DFT results

compound, space group, system, method, remark, result, experimental value
In4AsN3, P-43m, -, GGA-PBE, -, G_H 37.50 GPa; Young's modulus (Voigt–Reuss–Hill average) 99.06 GPa; second-order elastic constant C11 124.7 GPa; second-order elastic constant C12 75.97 GPa; second-order elastic constant C44 50.07 GPa; Voigt-Reuss-Hill Poisson ratio ν_VRH 0.321, -
Ru11Rh, Amm2, -, PET-OMat-S (machine-learned potential), -, G_H 173.8 GPa; Young's modulus (Voigt–Reuss–Hill average) 435.2 GPa; Voigt-Reuss-Hill Poisson ratio ν_VRH 0.252; v_L (polycrystal) 6.557 km s⁻¹; polycrystalline shear wave velocity 3.775 km s⁻¹; elastic Debye temperature θ_D 520.5 K, -
cubic gallium(III) antimonide, -, -, GGA-PBE, doubtful, G_H 26.93 GPa; Young's modulus (Voigt–Reuss–Hill average) 67.30 GPa; second-order elastic constant C11 70.88 GPa; second-order elastic constant C12 31.71 GPa; second-order elastic constant C44 33.34 GPa; Voigt-Reuss-Hill Poisson ratio ν_VRH 0.249, "shear modulus 34.2 GPa (isotropic average of measured elastic constants), Young's modulus 76 GPa (sphalerite), C11 88.42 GPa (zincblende, 298 K), C12 40.3 GPa (cubic), C44 43.22 GPa (zinc blende, single crystal, 296 K, ultrasound), Poisson's ratio 0.248 (isotropic average of measured elastic constants)"
AlGa₂As₃, Cm, -, PET-OMAD-S (machine-learned potential), -, G_H 36.77 GPa; Young's modulus (Voigt–Reuss–Hill average) 92.75 GPa; maximum zone-centre vibrational frequency of the computational cell 346.8 cm⁻¹; total-energy difference E − E(ordered Imm2) -0.590 meV atom⁻¹, -
Y₄Se₃, R3̄m, -, PET-OMat-S (machine-learned potential), -, G_H 31.62 GPa; Young's modulus (Voigt–Reuss–Hill average) 81.67 GPa; second-order elastic constant C11 106.3 GPa; second-order elastic constant C12 31.39 GPa; second-order elastic constant C13 53.97 GPa; second-order elastic constant C33 98.30 GPa, -
Sn₂GeSiO₈, Cmmm, -, rigid-ion Morse (force field), -, G_H 130.4 GPa; Young's modulus (Voigt–Reuss–Hill average) 334.0 GPa, -
B₆AlSb₇, R3, -, SevenNet-l3i5 (machine-learned potential), -, G_H 47.16 GPa; Young's modulus (Voigt–Reuss–Hill average) 117.0 GPa; second-order elastic constant C11 140.9 GPa; second-order elastic constant C12 42.47 GPa; second-order elastic constant C13 37.97 GPa; second-order elastic constant C33 159.6 GPa, -
PtPd₃, Pm3̄m, on the lattice of Fe3Pt, EAM (force field), -, G_H 95.81 GPa; Young's modulus (Voigt–Reuss–Hill average) 271.2 GPa; second-order elastic constant C11 587.2 GPa; second-order elastic constant C12 504.6 GPa; second-order elastic constant C44 166.5 GPa; Voigt-Reuss-Hill Poisson ratio ν_VRH 0.415, -
ZnCd₂SeTe₂, P3m1, -, PET-OMAD-S (machine-learned potential), -, G_H 16.05 GPa; Young's modulus (Voigt–Reuss–Hill average) 43.14 GPa; second-order elastic constant C11 71.11 GPa; second-order elastic constant C12 34.36 GPa; second-order elastic constant C13 31.22 GPa; second-order elastic constant C33 78.44 GPa, -
CuNiCo, Cm, -, MACE-MPA-0 (machine-learned potential), -, G_H 69.41 GPa; Young's modulus (Voigt–Reuss–Hill average) 182.6 GPa; Voigt-Reuss-Hill Poisson ratio ν_VRH 0.315; v_L (polycrystal) 5.374 km s⁻¹; polycrystalline shear wave velocity 2.790 km s⁻¹; elastic Debye temperature θ_D 415.0 K, -
HgAgNaTe₂, P4̄m2, -, PET-OMAD-S (machine-learned potential), -, G_H 12.29 GPa; Young's modulus (Voigt–Reuss–Hill average) 33.20 GPa; second-order elastic constant C11 57.14 GPa; second-order elastic constant C12 20.89 GPa; second-order elastic constant C13 31.14 GPa; second-order elastic constant C33 54.73 GPa, -
ZrHfGe₂O₈, Cm, -, MACE-MPA-0 (machine-learned potential), -, G_H 58.30 GPa; Young's modulus (Voigt–Reuss–Hill average) 156.7 GPa; Voigt-Reuss-Hill Poisson ratio ν_VRH 0.343; v_L (polycrystal) 6.450 km s⁻¹; polycrystalline shear wave velocity 3.150 km s⁻¹; elastic Debye temperature θ_D 450.5 K, -
PbZnNi₂, Fm3̄m, on the lattice of Ni2ZnGe, PET-OMat-S (machine-learned potential), -, G_H 48.88 GPa; Young's modulus (Voigt–Reuss–Hill average) 138.7 GPa; second-order elastic constant C11 310.2 GPa; second-order elastic constant C12 270.8 GPa; second-order elastic constant C44 88.35 GPa; Voigt-Reuss-Hill Poisson ratio ν_VRH 0.419, -
SrInSn, Pnma, -, MACE-MPA-0 (machine-learned potential), -, G_H 13.95 GPa; Young's modulus (Voigt–Reuss–Hill average) 36.74 GPa, -
ordered Nb₁.₅Ta₁.₅Al, Pmm2, -, PET-MAD-S 1.6 (machine-learned potential), -, G_H 59.79 GPa; Young's modulus (Voigt–Reuss–Hill average) 158.2 GPa; Voigt-Reuss-Hill Poisson ratio ν_VRH 0.323; v_L (polycrystal) 4.689 km s⁻¹; polycrystalline shear wave velocity 2.397 km s⁻¹; elastic Debye temperature θ_D 308.1 K, -
PdAuSn8, C222, -, SevenNet-0 (machine-learned potential), -, G_H 7.83 GPa; Young's modulus (Voigt–Reuss–Hill average) 22.30 GPa, -
Sn₂Ag₃Cu₃, Pmm2, -, MACE-MPA-0 (machine-learned potential), -, G_H 22.31 GPa; Young's modulus (Voigt–Reuss–Hill average) 61.20 GPa; Voigt-Reuss-Hill Poisson ratio ν_VRH 0.371; v_L (polycrystal) 3.454 km s⁻¹; polycrystalline shear wave velocity 1.562 km s⁻¹; elastic Debye temperature θ_D 203.7 K, -
ordered CdSe₀.₂₅Te₀.₇₅, Pmm2, -, PET-OMAD-S+D3(BJ) (machine-learned potential), -, G_H 12.80 GPa; Young's modulus (Voigt–Reuss–Hill average) 35.26 GPa; Voigt-Reuss-Hill Poisson ratio ν_VRH 0.377; v_L (polycrystal) 3.280 km s⁻¹; polycrystalline shear wave velocity 1.459 km s⁻¹; elastic Debye temperature θ_D 155.3 K, -
GaIn₂P₂As, Imm2, -, r2SCAN meta-GGA, -, G_H 38.23 GPa; Young's modulus (Voigt–Reuss–Hill average) 97.24 GPa; Voigt-Reuss-Hill Poisson ratio ν_VRH 0.272; calculated Vickers hardness (empirical relation) 5.773 GPa; v_L (polycrystal) 4.993 km s⁻¹, -
beta-gallium monoselenide, P6₃/mmc, -, PBE+D3(BJ), -, G_H 18.90 GPa; Young's modulus (Voigt–Reuss–Hill average) 47.26 GPa; second-order elastic constant C11 92.33 GPa; second-order elastic constant C12 24.66 GPa; second-order elastic constant C13 10.48 GPa, -
Bi₃Al₂Ga, P3m1, -, PET-MAD-S 1.6 (machine-learned potential), -, G_H 24.02 GPa; Young's modulus (Voigt–Reuss–Hill average) 60.95 GPa; second-order elastic constant C11 82.00 GPa; second-order elastic constant C12 27.75 GPa; second-order elastic constant C13 22.13 GPa; second-order elastic constant C33 87.04 GPa, -
CdI2-type hafnium(IV) selenide, -, -, PBE+D3(BJ), -, G_H 27.17 GPa; Young's modulus (Voigt–Reuss–Hill average) 65.41 GPa; second-order elastic constant C11 120.4 GPa; second-order elastic constant C12 23.57 GPa; second-order elastic constant C13 8.93 GPa, -
Ti2GaAl, P4/mmm, -, MACE-MPA-0 (machine-learned potential), -, G_H 71.10 GPa; Young's modulus (Voigt–Reuss–Hill average) 179.4 GPa; second-order elastic constant C11 220.7 GPa; second-order elastic constant C12 50.95 GPa; second-order elastic constant C13 101.6 GPa; second-order elastic constant C33 179.9 GPa, -
AsGaB2N4, Pm, -, MACE-MPA-0 (machine-learned potential), -, G_H 70.84 GPa; Young's modulus (Voigt–Reuss–Hill average) 188.0 GPa; Voigt-Reuss-Hill Poisson ratio ν_VRH 0.327; v_L (polycrystal) 7.399 km s⁻¹; polycrystalline shear wave velocity 3.752 km s⁻¹; elastic Debye temperature θ_D 598.2 K, -